{"formula": "Sc4Ir3Pt intermetallic", "sg": "P4/mmm, #123", "xc": "r²SCAN", "volume [Å³ per atom]": 16.9}
{"formula": "CoNiRh2 intermetallic", "sg": "I-4m2, #119", "xc": "r²SCAN", "volume [Å³ per atom]": 12.6}
{"formula": "MgMnRh2", "sg": "P4/mmm", "xc": "r²SCAN", "volume [Å³ per atom]": 14.2}
{"formula": "La3Zn2Al9 intermetallic", "sg": "Immm, #71", "xc": "r²SCAN", "volume [Å³ per atom]": 20.7}
{"formula": "Eu2AsI", "sg": "R-3m", "xc": "r²SCAN+rVV10", "volume [Å³ per atom]": 32.3}
{"formula": "Bi2MoO6 (bismuth molybdenum oxide)", "sg": "Pbca, #61", "lab value": "volume = 13.62 Å³/atom (diffraction)", "xc": "r²SCAN", "volume [Å³ per atom]": 13.3}
{"formula": "LiYGe2O6", "sg": "C2/c, #15", "xc": "r²SCAN", "volume [Å³ per atom]": 12.9}
{"formula": "Rb3Cu2Br2Cl5", "sg": "I4/mmm, #139", "xc": "r²SCAN+U+rVV10", "volume [Å³ per atom]": 26.0}
{"formula": "Sr5Bi3", "sg": "P63/mcm", "xc": "r²SCAN+rVV10", "volume [Å³ per atom]": 37.9}
{"formula": "C18H11BrCl2N2O", "sg": "P-1, #2", "xc": "r²SCAN+rVV10", "volume [Å³ per atom]": 11.4}
{"formula": "SrNi2Sn intermetallic", "sg": "R-3m, #166", "xc": "r²SCAN", "volume [Å³ per atom]": 21.6}
{"formula": "ZrIn3", "sg": "Pm-3m", "xc": "r²SCAN", "volume [Å³ per atom]": 22.4}
{"formula": "CsBaCrO4", "sg": "P21/m", "xc": "r²SCAN+U", "volume [Å³ per atom]": 21.2}
{"formula": "Rb3Cu2NiCl9 (rubidium copper nickel chloride)", "sg": "P-3m1, #164", "xc": "r²SCAN+U", "volume [Å³ per atom]": 23.0}
{"formula": "Sr2Au3In", "sg": "Fmmm", "xc": "r²SCAN", "volume [Å³ per atom]": 26.6}
{"formula": "La2Tc2Cl (lanthanum technetium chloride)", "sg": "P63/mmc, #194", "xc": "r²SCAN+rVV10", "volume [Å³ per atom]": 25.2}
{"formula": "SrIrIn3Ga", "sg": "Pmma", "xc": "r²SCAN", "volume [Å³ per atom]": 23.2}
{"formula": "C13H16N4OS", "sg": "P-1, #2", "xc": "r²SCAN+rVV10", "volume [Å³ per atom]": 9.2}
{"formula": "ThPtSi", "sg": "I41md", "xc": "r²SCAN", "volume [Å³ per atom]": 21.4}
{"formula": "Rb2PbCdF6", "sg": "Fm-3m", "xc": "r²SCAN", "volume [Å³ per atom]": 19.5}
{"formula": "Ba2Mn(BO3)2", "sg": "R-3m, #166", "xc": "r²SCAN+U", "volume [Å³ per atom]": 12.9}
{"formula": "La3PtGa3", "sg": "C2/m", "xc": "r²SCAN", "volume [Å³ per atom]": 25.5}
{"formula": "Mn3Rh13", "sg": "Amm2", "xc": "r²SCAN", "volume [Å³ per atom]": 13.7}
{"formula": "Cs3KCdCl6 (cesium potassium cadmium chloride)", "sg": "R-3c, #167", "xc": "r²SCAN+rVV10", "volume [Å³ per atom]": 33.4}